Calculated properties

[r2SCANh] double perovskite lanthanum magnesium titanate: average volume per atom = 12.1 Å³ per atom [experiment: volume = 12.10 Å³/atom (diffraction)]
[DFT-r2SCAN] K2CrO4 (potassium chromate) [C2/m]: ρ = 2.77 g/cm³, ΔE vs. competing phases = 9 meV/atom, energy of cohesion = 4.50 eV per atom [experiment: K2CrO4 (orthorhombic, Pnma): density = 2.732 g/cm³ (291 K)]
[r2SCAN+U+rVV10] YMnO3 (yttrium manganite) [Cc]: average volume per atom = 11.4 Å³ per atom [experiment: YMnO3 (P63cm): volume = 12.49 Å³/atom (diffraction)]
[DFT-r2SCAN] Ti9Mo3Si4B2 [P-62m]: enthalpy of formation = -0.64 eV per atom
[DFT-r2SCAN] HfCoH6 [C2/c]: ρ = 7.79 g/cm³, ΔE vs. competing phases = 104 meV/atom, energy of cohesion = 3.28 eV per atom, DOS at E_F = 0.12 per eV per atom
[DFT-r2SCAN] Y2Rh3Si2 [Pbam]: enthalpy of formation = -1.02 eV per atom
[DFT-HSE06] Bi3GaPoTe4 [P3m1]: computed E_g (direct) = 0.47 eV
[r2SCAN+rVV10] RbScSe2 [P63/mmc]: ρ = 4.42 g/cm³, ΔE vs. competing phases = -64 meV/atom, energy of cohesion = 4.48 eV per atom
[DFT-r2SCAN] CsYMgTe2Se [Cmcm]: ρ = 4.52 g/cm³, ΔE vs. competing phases = 1 meV/atom, energy of cohesion = 3.87 eV per atom
[DFT-r2SCAN] Ti6Ni7Al8Si8 [Fm-3m]: enthalpy of formation = -0.64 eV per atom
[DFT-HSE06] AgY2CuTe4 [P3m1]: computed E_g (direct) = 2.11 eV
[DFT-HSE06] LiNbN2 [I41/amd]: computed E_g (direct) = 0.64 eV
[DFT-PBE] Tl4TiS4 [Cc]: average volume per atom = 31.8 Å³ per atom
[r2SCAN+U] CoTiCl5 [C2/m]: net spin moment = 0.00 Bohr magnetons per atom
[r2SCAN+rVV10] Bi3Sb [R3m]: computed energy band gap = 0.00 eV
[DFT-r2SCAN] Zn2SiS4 [Pmc21]: average volume per atom = 20.7 Å³ per atom
[DFT-r2SCAN] SrCo2B2 [I4/mmm]: enthalpy of formation = -0.29 eV per atom
[r2SCAN+rVV10] Cu2O3 (copper(III) oxide) [Fdd2]: compression modulus = 129 GPa
[DFT-r2SCAN] Cs2Hg3F6 [I4/mmm]: average volume per atom = 23.4 Å³ per atom
[PBE+U linear response, mean field] La2CuRhO6 [R-3], transition: Curie: linear-response mean-field estimate of the Curie point = 359 K
[DFT-r2SCAN] BaFe2S3 [Cmcm]: computed energy band gap = 0.98 eV [experiment: band gap = 0.16 eV (Arrhenius fit of resistivity)]
[DFT-r2SCAN] CsFeO2 [Cc], transition: Curie: ΔE (magnetically ordered → spin-disordered) = 235 meV per spin, proportion of spin magnitude preserved under magnetic disorder = 103 %, pressure change on spin disordering = 1.4 GPa
[DFT-r2SCAN] Fe2HfN3 [P-3m1]: average volume per atom = 11.8 Å³ per atom
[an independent-particle absorption spectrum (r2SCAN+rVV10, shifted to HSE06's gap)] chalcopyrite cadmium silicon arsenide [I-42d], gap: HSE06, wavelength: 589, thickness: 500: computed optical absorption edge minus bandgap = 0.26 eV, variation of the optical absorption onset with polarisation = 0.29 eV, linear absorption coefficient at a wavelength of 589 nm = 2.99 per μm, photovoltaic efficiency limit for an absorber thickness of 500 nm = 24.8 %, refractive index at a wavelength of 589 nm = 3.89, birefringence at 589 nm = 0.021